When TiGeSi2O8 in #71 is calculated with DFT-r2SCAN, the unit-cell edge length a is 5.593 angstrom, the unit-cell edge length b is 6.121 angstrom and the length of lattice vector c is 6.199 angstrom. We ran DFT (LDA) on RuCuGa4 in #47 and found that its unit-cell edge length a is 3.146 angstrom, its unit-cell edge length b is 4.339 angstrom and its length of lattice vector c is 6.562 angstrom. We ran DFT-PBEsol on TlAlSSe in #160 and found that its unit-cell edge length a is 3.653 angstrom and its length of lattice vector c is 22.59 angstrom. When Sb substituting for Sn (next to 3 Si and 1 Sn) in Sn2Ge3Si3 in P1 (1 in 8) is calculated with DFT-PBE, the unit-cell edge length a is 4.169 angstrom, the unit-cell edge length b is 7.194 angstrom, the length of lattice vector c is 7.209 angstrom, the average distance from the impurity site to the 4 nearest atoms is 2.682 angstrom and the relative variation of the volume per atom is 0.592 %. We ran DFT-PBEsol on HfZrIn2 in #11 and found that its unit-cell edge length a is 5.721 angstrom, its unit-cell edge length b is 4.100 angstrom, its length of lattice vector c is 7.582 angstrom, its crystal density is 9.326 g/cm^3, its average distance from each atom to its closest neighbor is 2.841 angstrom and its conventional-cell β is 90.19 degrees. When GeS2O6 in #14 is calculated with DFT-r2SCAN, the unit-cell edge length a is 4.907 angstrom, the unit-cell edge length b is 6.642 angstrom, the length of lattice vector c is 8.663 angstrom, the crystal density is 3.298 g/cm^3, the average distance from each atom to its closest neighbor is 1.586 angstrom and the conventional-cell β is 123.9 degrees. When La replacing Ca (La_{Ca}) in CaIn2O4 (calcium indate) in #141 (substitution level 1/4) is calculated with DFT-PBEsol, the unit-cell edge length a is 6.616 angstrom, the length of lattice vector c is 9.359 angstrom, the average distance from the impurity site to the 4 nearest atoms is 2.272 angstrom and the relative variation of the volume per atom is 2.580 %. We ran PBE+D3(BJ) on PbI2 (lead iodide) in #186 and found that its unit-cell edge length a is 4.556 angstrom, its length of lattice vector c is 27.96 angstrom, its crystal density is 6.090 g/cm^3, its average distance from each atom to its closest neighbor is 3.240 angstrom and its average layer-to-layer distance is 6.991 angstrom. In experiments on it, c = 13.958 Å (4-layer polytype). In experiments on PbI2 (hexagonal (brucite type), P-3m1), the density is 6.16 g/cm³. When As substituting for Se in PbCdSeTe in R3m (1 in 7) is calculated with DFT-PBEsol, the unit-cell edge length a is 4.264 angstrom, the length of lattice vector c is 20.73 angstrom, the average distance from the impurity site to the 6 nearest atoms is 2.883 angstrom and the relative variation of the volume per atom is -0.787 %. When W4Mo2Ir3Ag3 in #6 is calculated with DFT-r2SCAN, the unit-cell edge length a is 4.944 angstrom, the unit-cell edge length b is 4.508 angstrom and the length of lattice vector c is 8.317 angstrom. We ran DFT-PBEsol on MgAl in #166 and found that its unit-cell edge length a is 3.013 angstrom, its length of lattice vector c is 14.58 angstrom, its crystal density is 2.228 g/cm^3, its average distance from each atom to its closest neighbor is 2.989 angstrom and its average bond length from Al to its 12 closest atoms is 3.001 angstrom. We ran DFT-PBEsol on Zn substituting for Al (site 2 of 3) in InAl3O6 in R3 (1 in 12) and found that its unit-cell edge length a is 4.979 angstrom, its length of lattice vector c is 13.44 angstrom, its average distance from the impurity site to the 6 nearest atoms is 2.084 angstrom and its relative variation of the volume per atom is 1.577 %. We ran DFT-PBE on Al replacing Ge (Al_{Ge}) in scheelite-type hafnium germanate (dopant: Al, 12.5%) and found that its unit-cell edge length a is 4.890 angstrom, its length of lattice vector c is 10.57 angstrom, its average distance from the impurity site to the 4 nearest atoms is 1.813 angstrom and its relative variation of the volume per atom is -0.099 %. When Ru replacing Fe (Ru_{Fe}) (site 2 of 3) in Fe6Co2PtNi3 in #38 (dopant: Ru, 8.33%) is calculated with DFT-PBEsol, the unit-cell edge length a is 3.546 angstrom, the unit-cell edge length b is 5.046 angstrom, the length of lattice vector c is 15.13 angstrom, the average distance from the impurity site to the 12 nearest atoms is 2.540 angstrom and the relative variation of the volume per atom is 0.490 %. We ran DFT-PBE on YNbO4 in P2/c and found that its unit-cell edge length a is 5.133 angstrom, its unit-cell edge length b is 5.487 angstrom and its length of lattice vector c is 5.339 angstrom. We ran PBE+D3(BJ) on Sn replacing In (Sn_{In}) (site 2 of 2) in ε-indium monoselenide in #187 (+1.5% biaxial strain in the (0001) plane, 1/16 doping) and found that its unit-cell edge length a is 4.085 angstrom, its length of lattice vector c is 16.37 angstrom, its average distance from the impurity site to the 4 nearest atoms is 2.770 angstrom and its relative variation of the volume per atom is 0.044 %.